* Bi2SSe2, sheet, bilayer, 0° twist, Se atop Se: PBE+D3(BJ) IP 5.72 eV
* InGaSSe, sheet: r2SCAN meta-GGA (remark: doubtful) electron affinity (EA) 4.29 eV
* rhombohedral NaLiClI (R3m): r²SCAN+D3(BJ) (remark: doubtful: it includes the strain energy of another functional's geometry) formation energy per atom -1.83 eV/atom
* SbBiSeTe2, sheet, 180°-twisted bilayer, Te-on-Se stacking: HSE06 hybrid DFT (remark: doubtful) IP 4.97 eV
* B2 RbCl: DFT (PBE) vL (polycrystal) 3.015 km s⁻¹, transverse wave speed cT in a polycrystalline solid 1.664 km s⁻¹, Debye temperature ΘD from the average sound velocity 174.1 K [observed: RbCl (Fm-3m): transverse speed of sound 1.65 km/s (298 K), Debye temperature 165 K (calorimetric, limit T to 0 K); RbCl (rock salt, Fm-3m): longitudinal speed of sound 3.07 km/s (300 K, Hill average of single-crystal elastic constants, ultrasonic pulse)]
* AsSbSe2Te, sheet: PBE+D3(BJ) cell parameter a 3.957 Å, average nearest-neighbor distance 2.771 Å, vertical height h between the lowest and highest atoms 6.970 Å
* rhombohedral ScY2GaN4 (R-3m): optB88-vdW hole effective mass (harmonic mean over directions) 0.588 m₀
* hexagonal MoWRu4Co2 (P-6m2), superlattice period 1 + 1: DFT (PBE) net magnetization 0.38 μB/atom
* orthorhombic NbWMo (Fmm2): DFT-LDA crystal density 13.03 g/cm^3, average nearest-neighbor distance 2.701 Å, cell parameter a 3.159 Å, cell length b 4.487 Å, c 13.40 Å, average bond length from Nb to its 8 closest atoms 2.754 Å
* KTlPb2I6 (Amm2), 1 + 1 superlattice: MACE-MPA-0 (machine-learned potential) formation energy per atom -0.98 eV/atom
* Sb2Se3, sheet, 2L, θ = 0°, Se aligned over a deeper Se atom: PBE+D3(BJ) IP 5.17 eV
* tetragonal KCuCdS2 (I-4m2): DFT (PBEsol) average volume per atom 21.4 Å3/atom
* tetragonal SrAl4 (I4/mmm): r²SCAN+rVV10 density of states within about 0.4 eV of the Fermi energy 0.251 states/eV per atom
* monoclinic PdCoGeSi (Pm): MACE-MPA-0 (machine-learned potential) average volume per atom 14.0 Å3/atom
* orthorhombic CsRbO2 (Pmmn), superlattice period 3 + 3: DFT (PBE) computed bandgap 1.81 eV
* MoTe2, sheet, two layers, parallel, Te over Te: CHGNet 0.3.0+D3(BJ) (machine-learned potential) interlayer binding energy of the bilayer 0.466 J m⁻²
* tetragonal CsKSn2I6 (P4/mmm), superlattice period 1 + 1: PET-OMat-S+D3(BJ) (machine-learned potential) average volume per atom 47.2 Å3/atom
* VS2, sheet, bilayer, 0° twist, S atop S: DFT (PBEsol) net magnetization 0.19 μB/atom
* hexagonal LaCuSn (P63/mmc): r2SCAN meta-GGA (remark: doubtful: it includes the strain energy of another functional's geometry) formation energy per atom -0.66 eV/atom
* orthorhombic Rh2SiGe (Pmc21), superlattice period 1 + 1: SCAN (remark: doubtful: it includes the strain energy of another functional's geometry) formation energy per atom -0.77 eV/atom
* InTe, sheet: DFT-LDA electron affinity (EA) 3.96 eV
* hcp Hf (P63/mmc): RPBE average volume per atom 23.2 Å3/atom [observed: volume 22.35 Å³/atom (diffraction)]
* tetragonal Fe4PdPtNi2 (P4/mmm), superlattice period 1 + 1: LAK (remark: doubtful: it includes the strain energy of another functional's geometry) formation energy per atom -0.12 eV/atom
* tetragonal PdPt (P4/nmm), superlattice period 2 + 2: PET-OMat-S (machine-learned potential) average volume per atom 15.4 Å3/atom
* cubic ScN (Fm-3m): DFT-LDA density of states within about 0.4 eV of the Fermi energy 0.045 states/eV per atom
* trigonal Fe2Co2NiPd (P3m1), superlattice period 1 + 1: EAM (force field) GH 51.58 GPa, Young's modulus (Voigt–Reuss–Hill average) 139.1 GPa, C11 248.3 GPa, C12 115.4 GPa, C13 92.51 GPa, C33 282.2 GPa
* trigonal GaSbAl2N2As2 (P3m1), superlattice period 1 + 1: DFT-LDA density of states within about 0.4 eV of the Fermi energy 0.138 states/eV per atom
* tetragonal Cu2In5Sn (P4mm): DFT (PBEsol) average volume per atom 21.2 Å3/atom
* BiSbTe3, sheet, bilayer, 0° twist, Te atop Te: PBE+D3(BJ) cell parameter a 4.287 Å, average nearest-neighbor distance 3.051 Å, vertical height h between the lowest and highest atoms 18.73 Å, distance between the centres of the two layers 11.23 Å
* monoclinic InGaN2 (Cm): DFT (PBE) average volume per atom 13.8 Å3/atom
* Ta2TiWC2N2 (P3m1), 2 + 2 superlattice: r2SCAN meta-GGA computed bandgap 0.00 eV
* rhombohedral Sc2AlGaO6 (R3): MACE-MPA-0 (machine-learned potential) formation energy per atom -3.09 eV/atom